Computed values

crystal, space group, functional, atomic volume [Å^3/atom], lab value
monoclinic Na2CuF4, "P21/c, #14", vdW-DF, 13.3, volume 12.26 Å³/atom (diffraction)
tetragonal CaMgZnSi2, "I-4m2, #119", LDA, 18.5, -